According to PBEsol+D3, K4Rb2Au4BrCl (No. 119) has a volume of 27 Å³ per atom.
According to DFT-PBEsol, La2Ag2O5 (No. 12) has a volume of 15 Å³ per atom.
At the DFT-PBEsol level, Ba2RuRhGe2 (No. 115) (under uniaxial strain of -1% in the [100] direction) shows a volume of 26 Å³ per atom.
At the r²SCAN+SOC level, LaYPt2 (No. 38) shows a volume of 24 Å³ per atom.
According to DFT-PBEsol, Na3AuTe2 (No. 167) has a volume of 31 Å³ per atom.
At the PET-MAD-S 1.6 (machine-learned potential) level, Rb2GaF5 (No. 123) shows a volume of 19 Å³ per atom.
At the DFT-PBEsol level, YLuV2O8 (No. 119) shows a volume of 13 Å³ per atom.
At the DFT-PBEsol level, cubic AlP (under uniaxial strain of +2.4% in the [111] direction) shows a volume of 21 Å³ per atom.
According to DFT-PBEsol, MgBeSn2P2As2 (No. 1) has a volume of 23 Å³ per atom.
According to DFT-PBEsol, CGe2Si5 (I-42m) has a volume of 18 Å³ per atom.
According to SevenNet-l3i5 (machine-learned potential), IrGaO4 (No. 109) has a volume of 11 Å³ per atom.
According to DFT-HSE06, In2GaAsP2 (No. 119) has a volume of 25 Å³ per atom.
According to TPSS, Ba2NbS2Se2 (No. 139) has a volume of 27 Å³ per atom.
According to DFT-PBEsol, ScAsO4 (No. 88) has a volume of 10 Å³ per atom.
At the DFT (LDA) level, Ag2Si (No. 71) shows a volume of 16 Å³ per atom.
At the vdW-DF-cx level, AgPt (No. 129) shows a volume of 16 Å³ per atom.
At the r²SCAN+D3(BJ)-ATM level, YP5 (No. 11) shows a volume of 20 Å³ per atom.
According to MACE-MPA-0 (machine-learned potential), Mg2PtO4 (Pbam) has a volume of 10 Å³ per atom.
At the DFT-r2SCAN level, BeCdSeTe (No. 25) shows a volume of 25 Å³ per atom.
At the WC level, TiAgCu4 (No. 216) shows a volume of 13 Å³ per atom.
According to DFT-PBEsol, HfVCN (No. 187) has a volume of 10 Å³ per atom.
According to DFT-PBEsol, Zn2AlNO2 (Cmc21) has a volume of 11 Å³ per atom.
At the DFT-PBEsol level, PtAg3 (Pm-3m) (+1% biaxial strain in the (111) plane) shows a volume of 16 Å³ per atom.
At the DFT-HSE06 level, MgCd3S2Se2 (No. 166) shows a volume of 21 Å³ per atom.
At the HISS level, MgRhCuIn (No. 47) shows a volume of 16 Å³ per atom.
According to r²SCAN+rVV10, Cr3N (P6322) (-3% biaxial strain in the (0001) plane) has a volume of 10 Å³ per atom.
According to WC, LiSc2TaO6 (No. 146) has a volume of 11 Å³ per atom.
At the DFT-r2SCAN level, AgC2N3 (No. 62) (biaxially strained by -1% in the (001) plane) shows a volume of 15 Å³ per atom. In the lab, unstrained AgC2N3 (Pnma) shows a volume of 14.53 Å³/atom (diffraction).
At the r²SCAN-L level, Cd3HgSb4As4 (R3m) shows a volume of 27 Å³ per atom.
According to HSE12s, GaAl3As4 (No. 164) has a volume of 18 Å³ per atom.
At the DFT-PBEsol level, ScIn3AlN5 (R3m) (+2% uniaxial strain along [1-100]) shows a volume of 14 Å³ per atom.
At the DFT-HSE06 level, K2AcLaSe4 (P2/m) shows a volume of 34 Å³ per atom.